Computed values

Task: estimate the HSE06+D3 result for carbon dioxide-I.
Answer: a-axis length 5.681 Å, density ρ 1.595 g/cm^3, average distance from each atom to its closest neighbor 1.162 Å and shortest interatomic distance involving C 1.162 Å
When it is measured, a = 5.575 Å (cubic, CO2 type, 83 K) and the density is 1.568 g/cm³ (solid, solid).

Q: What does hybrid DFT (HSE06) give for BaSn₂Te₃ [P-3m1, No. 164] (-1.2% uniaxial strain parallel to [0001])?
A: The a-axis length is 4.667 Å, the c-axis lattice parameter is 22.77 Å, the density ρ is 5.856 g/cm^3, the average distance from each atom to its closest neighbor is 3.261 Å, the minimum first-shell distance around Te is 3.216 Å and the maximum first-shell bond length around tellurium is 3.451 Å.

Q: What does DFT (r2SCAN) give for CdBiAsO₅ [P-1, No. 2]?
A: The a-axis length is 5.491 Å, the lattice parameter b is 6.993 Å, the c-axis lattice parameter is 7.045 Å, the density ρ is 6.778 g/cm^3, the average distance from each atom to its closest neighbor is 1.874 Å and the minimum first-shell distance around O is 1.691 Å.

Q: What does rev-vdW-DF2 give for VTe2 [P63mc] (at 2 GPa)?
A: The a-axis length is 3.552 Å, the c-axis lattice parameter is 13.04 Å, the density ρ is 7.135 g/cm^3, the average distance from each atom to its closest neighbor is 2.675 Å, the minimum first-shell distance around Te is 2.673 Å and the maximum first-shell bond length around tellurium is 2.679 Å.

Task: estimate the DFT (PBEsol) result for CrCo₈ [I4/mmm, No. 139] (remark: doubtful).
Answer: a-axis length 7.360 Å, c-axis lattice parameter 3.470 Å, density ρ 9.249 g/cm^3, average distance from each atom to its closest neighbor 2.452 Å, minimum first-shell distance around Co 2.451 Å and maximum first-shell bond length around cobalt 2.455 Å

Q: What does r²SCAN+D3(BJ) give for phenanthrene (C₁₄H₁₀) (under 3 GPa)?
A: The a-axis length is 7.811 Å, the lattice parameter b is 5.603 Å, the c-axis lattice parameter is 8.907 Å, the density ρ is 1.525 g/cm^3, the average distance from each atom to its closest neighbor is 1.133 Å and the minimum first-shell distance around C is 1.076 Å.
Experiment gives C14H10 (P21) a = 8.472, b = 6.166, c = 9.467 Å (on the paper's own axes).

Q: What does DFT (r2SCAN) give for IrRu6 [R-3m]?
A: The a-axis length is 2.681 Å, the c-axis lattice parameter is 46.03 Å, the density ρ is 13.89 g/cm^3 and the average distance from each atom to its closest neighbor is 2.667 Å.

Q: What does DFT (r2SCAN) give for SnSeO [P3₁, No. 144] (biaxial ε∥ = -0.5%, (0001) plane)?
A: The a-axis length is 6.139 Å, the c-axis lattice parameter is 6.943 Å, the density ρ is 4.698 g/cm^3, the average distance from each atom to its closest neighbor is 2.146 Å, the minimum first-shell distance around Sn is 1.961 Å and the maximum first-shell bond length around tin is 1.978 Å.

Q: What does hybrid DFT (HSE06) give for tungstic oxide (WO₃) [Pm-3m, No. 221] (under 20 GPa)?
A: The a-axis length is 3.709 Å, the density ρ is 7.546 g/cm^3, the average distance from each atom to its closest neighbor is 1.854 Å, the minimum first-shell distance around W is 1.854 Å, the maximum first-shell bond length around tungsten is 1.854 Å and the ΔV/V0 is -6.275 %.
As measured, WO3 (Pm-3m) at ambient pressure has a = 3.772 Å (powder). As measured, WO3 (monoclinic, P21/c) at ambient pressure has a density of 7.2 g/cm³.

Task: estimate the DFT (r2SCAN) result for Hf₃Ta₂WN₆ [P3m1, No. 156] (-1.5% uniaxial strain parallel to [11-20]).
Answer: a-axis length 3.005 Å, c-axis lattice parameter 16.85 Å, density ρ 14.83 g/cm^3, average distance from each atom to its closest neighbor 2.188 Å, minimum first-shell distance around N 2.157 Å and maximum first-shell bond length around nitrogen 2.345 Å

Task: estimate the DFT (r2SCAN) result for TaMo₃Rh₂Co₂ [Fmm2, No. 42].
Answer: a-axis length 5.428 Å, lattice parameter b 7.570 Å, c-axis lattice parameter 10.83 Å, density ρ 11.82 g/cm^3 and average distance from each atom to its closest neighbor 2.627 Å

Q: What does hybrid DFT (HSE06) give for Cs2AuBi [Cmcm] (+3% biaxial strain in the (100) plane)?
A: The a-axis length is 11.81 Å, the lattice parameter b is 8.352 Å, the c-axis lattice parameter is 7.719 Å, the density ρ is 5.861 g/cm^3, the average distance from each atom to its closest neighbor is 3.281 Å and the minimum first-shell distance around Bi is 2.760 Å.